DFT results

| crystal | space group | system | expt. | functional | remark | result |
|---|---|---|---|---|---|---|
| LaHO2 | P21/m | on the lattice of TbHO2 | - | HSE06+BSE | doubtful | binding energy of the lowest direct exciton 0.686 eV; refractive index at 589 nm with excitons 2.102 |
| CaYLi2Ga2 | P-3m1 | - | - | HSE06 | - | energy of formation -0.4 eV/atom |
| Sr4SbNBr2 | P21/m | - | - | HSEsol | - | calculated band gap 0.9 eV |
| Ca5P8 | C2/m | +2% biaxial strain in the (001) plane | - | HSE06 | - | calculated band gap 2.0 eV |
| FeCoNi2 | I4/mmm | - | - | AM05 | doubtful: it includes the strain energy of another functional's geometry | energy of formation 0.0 eV/atom |
| Ag3VTe4 | P-43m | - | - | LDA | doubtful: it includes the strain energy of another functional's geometry | energy of formation 0.0 eV/atom |
| BaCu2TiS4 | I222 | at 1.5 GPa | - | LDA | - | mean electron mass 0.71 m_e |
| Mg2Mo4NiRh5 | I4/mmm | - | - | PET-OMat-S (machine-learned potential) | - | volume 15 Å³/atom |
| Ga3Al5N7As | P3m1 | - | - | r²SCAN | - | density of states within about 0.4 eV of the Fermi level 0.069 states/eV per atom |
| V2MoS6 | P-1 | on the lattice of V2MoSe6 | - | HSE06 | - | largest spin moment on one atom 1.396 μB |
| cristobalite-type germanium dioxide | P41212 | -1.6% uniaxial strain along [110] | unstrained GeO2 (rutile, P42/mnm): band gap = 4.68 eV (10 K, optical absorption) | HSE06 | - | calculated smallest direct gap 5.333 eV; hole mass (harmonic mean over directions) 2.600 m_e |
| Sr2Mg2ZnAu3Ga4 | Cm | - | - | r²SCAN | - | volume 21 Å³/atom |